DFT results

Calculations on AuZn intermetallic (R-3m) with PET-MAD-S 1.6 (machine-learned potential) yield a cell volume per atom of 16.1 Å3/atom. When AuZn (Pm-3m) is measured, the volume is 15.48 Å³/atom (diffraction).

With rigid-ion Morse (force field), we obtain for ordered Ba0.5Sr0.25Ca0.25SnO3 (I4/mmm) a cell volume per atom of 13.6 Å3/atom.

With PBE, we obtain for SrCa2F6 (C2/m) a cell volume per atom of 14.9 Å3/atom.

With MACE-MPA-0 (machine-learned potential), we obtain for Ge2 Pd6 Si1 (P3) a cell volume per atom of 15.2 Å3/atom.

Calculations on SrZrO3 (strontium zirconium oxide) (P4/mbm) with PBEsol yield a cell volume per atom of 13.8 Å3/atom. When SrZrO3 (Pnma) is measured, the volume is 13.79 Å³/atom (diffraction).

Calculations on GeF2 (germanium difluoride) (P4_12_12) with PBEsol yield a cell volume per atom of 16.0 Å3/atom. Experiment gives GeF2 (P212121) a volume of 16.73 Å³/atom (diffraction).

With LDA, we obtain for CuPN2 (I-42d) a cell volume per atom of 9.3 Å3/atom.

With MACE-MPA-0 (machine-learned potential), we obtain for AlB2-type scandium diboride a cell volume per atom of 10.0 Å3/atom. As measured, it has a volume of 10.08 Å³/atom (diffraction).

Calculations on Zr5AlSn3 (P63/mcm) with LDA yield a cell volume per atom of 20.4 Å3/atom. Measurements on it find a volume of 21.16 Å³/atom (diffraction).

Calculations on CuPt-ordered GaAlAs2 (R3m) with PBE yield a cell volume per atom of 23.8 Å3/atom.

With PBEsol, we obtain for Ge2STe (Cm) a cell volume per atom of 22.6 Å3/atom.

With PBEsol, we obtain for tantalum tungsten oxide (TaWO4) (P-42_1m) a cell volume per atom of 11.4 Å3/atom.

Calculations on nitratine (sodium nitrate) with PBEsol yield a cell volume per atom of 12.4 Å3/atom. Experiment gives it a volume of 12.28 Å³/atom (diffraction).

With rev-vdW-DF2, we obtain for Ge2SSe (Pmc21) a cell volume per atom of 22.2 Å3/atom.

With SevenNet-l3i5 (machine-learned potential), we obtain for ordered GaP0.5Sb0.25As0.25 (I-4) a cell volume per atom of 23.5 Å3/atom.

Calculations on potassium bismuth sulfide (K3BiS4) (Cmc2_1) with PBE yield a cell volume per atom of 31.1 Å3/atom.